{"formula": "Hf2NaN3", "sg": "P-3m1, trigonal", "xc": "r2SCAN", "lattice parameter a [Å]": 3.230, "unit cell dimension c [Å]": 8.289, "theoretical density [g/cm^3]": 9.357, "average nearest-neighbor distance [Å]": 2.218}
{"formula": "LiNbO3-type TiMgO3", "sg": "R3c, rhombohedral", "case": "uniaxially strained by +1% along [11-20]", "xc": "PBEsol", "static dielectric constant ε_0": 24.0, "lab value": "unstrained TiMgO3 (R-3): static permittivity 17"}
{"formula": "Zn5CdSTe2Se3", "sg": "Cm, monoclinic", "xc": "PET-OMAD-S (machine-learned potential)", "K_0 [GPa]": 56}
{"formula": "Cs2H2S", "sg": "C2/c, monoclinic", "xc": "WC", "m_e* [mₑ]": 0.47}
{"formula": "NbOIBr", "sg": "P1", "xc": "PBEsol", "remark": "doubtful", "m_e* [mₑ]": 1.04}
{"formula": "L10 FeNi", "sg": "P4/mmm, tetragonal", "xc": "r²SCAN+SOC", "mean density of states in a window of roughly ±0.2 eV centred on E_F [states/eV per atom]": 0.643, "maximum atom-resolved spin moment [Bohr magnetons]": 2.933, "highest atom-resolved orbital moment m_L in absolute value [Bohr magnetons]": 0.047, "lab value": "Fe0.5Ni0.5 (alloy, Fm-3m): ordered moment 2.6 μB (for Fe, neutron diffraction and magnetometry)"}
{"formula": "ZnCdMg2Se4", "sg": "Amm2, orthorhombic", "xc": "r²SCANh+SOC", "calculated band gap E_g [eV]": 2.58}
{"formula": "Hf2Se3Te", "sg": "P3m1, trigonal", "xc": "rVV10", "volume [Å^3/atom]": 27.1}
{"formula": "Ta3TiC2P2", "sg": "P3m1, trigonal", "xc": "WC", "calculated band gap E_g [eV]": 0.00}
{"formula": "Cu2ZrSi2", "sg": "I4/mmm, tetragonal", "xc": "HSE06", "calculated band gap E_g [eV]": 0.00}
{"formula": "Ba3SrNb2O9", "sg": "P-3m1", "case": "+2% uniaxial strain along [11-20]", "xc": "r2SCAN", "volume [Å^3/atom]": 15.8, "lab value": "unstrained Ba3SrNb2O9 (P63/mmc): volume 16.33 Å³/atom (diffraction)"}
{"formula": "HgCd2Mg2SeTe4", "sg": "Cm, monoclinic", "case": "-3% (010) biaxial strain, out-of-plane dimension fixed", "xc": "PET-MAD-S 1.6+D3(BJ) (machine-learned potential)", "remark": "without LO-TO splitting", "ω_max(Γ) [cm^-1]": 315}
{"formula": "Ga2Ir", "sg": "Fm-3m, cubic", "xc": "PBEsol", "elastic stiffness coefficient c44 [GPa]": 35.18, "isotropically averaged Drude plasma energy [eV]": 7.487, "mean ρ_0 × λ over crystal directions [10⁻¹⁶ Ω m²]": 8.638, "polycrystalline Poisson's ratio ν (Hill average)": 0.412, "polycrystalline longitudinal elastic wave velocity v_l [km/s]": 4.162, "polycrystalline transverse sound velocity [km/s]": 1.607}
{"formula": "RuScBa2O6", "sg": "Fm-3m, cubic", "xc": "r2SCAN", "remark": "not the ground state", "formation energy from the elements [eV/atom]": -2.77}
{"formula": "MgGaZn2Li", "sg": "I-4m2, tetragonal", "xc": "PET-MAD-S 1.6 (machine-learned potential)", "lowest optical-branch frequency at the BZ center (negative for an imaginary mode) [cm^-1]": 79.02}
{"formula": "SrGaAlS4", "sg": "P4/nbm", "xc": "PBEsol", "orientationally averaged electronic relative permittivity ε_r,∞": 5.132, "long-wavelength refractive index n_∞ averaged over polarisation directions": 2.265, "Δn (n_e − n_o)": 0.164}